Within HSE06, Ba2Sr2Ti2Te7Se (P1) (at 4 GPa) is found to have a theoretical smallest direct gap of 1.275 eV.
Within r2SCAN+rVV10, Cs2BaZn2Se3S (Cm) is found to have an E_form of -1.42 eV per atom.
Within HSE06, TiTaCr4 (F-43m) (-2% (110) biaxial strain) is found to have a mean density of states in a window of roughly ±0.2 eV centred on E_F of 0.402 states/eV per atom, an E_strain of 12.88 meV/atom and a ⟨σ_∥⟩ (tension positive) of -8.278 GPa.
Within rVV10, SP2O6F2 (P-3) is found to have an E_form of -1.70 eV per atom.
Experimentally, Sr2AlTaO6 (Fm-3m) has a = 7.795 Å (polycrystal). double perovskite Sr2AlTaO6 (Fm-3m) was studied in r2SCAN, where its a-axis lattice constant equals 7.787 Å, its D_calc equals 6.741 g/cc, its mean nearest-neighbour distance equals 2.088 Å, its shortest O nearest-neighbour distance equals 1.913 Å and its maximum first-shell O–neighbour separation r_max equals 1.980 Å.
Within r2SCAN+rVV10, BaCu2In (R-3m) is found to have an E_form of -0.19 eV per atom.
Within PBEsol, PbCd3Se3Te (Pmm2) (-3% biaxial strain in the (010) plane) is found to have a mean atomic volume of 31.4 Å^3/atom.
SrAuBi (P-6m2) was studied in r2SCAN, where its lowest zone-centre optic mode frequency (negative when imaginary) equals -25.33 cm^-1.
Within PET-OMat-S+D3(BJ) (machine-learned potential), ZrS3 (P21/m) (-3.6% (001) biaxial strain) is found to have a mean atomic volume of 19.2 Å^3/atom.
MgZnAl (P-62m) was studied in revTPSS, where its E_form equals -0.03 eV per atom.
Experiment gives unstrained Cu2GeS3 (Cc) a band gap of 1.59 eV (exciton photoluminescence). Cu2GeS3 (Imm2) (-2.25% uniaxial strain parallel to [010]) was studied in HSEsol (remark: doubtful), where its theoretical E_g equals 0.70 eV.
Pt2InF8 (C2/m) (+3% biaxial strain in the (010) plane) was studied in HSE06, where its mean density of states in a window of roughly ±0.4 eV centred on E_F equals 0.167 states/eV per atom.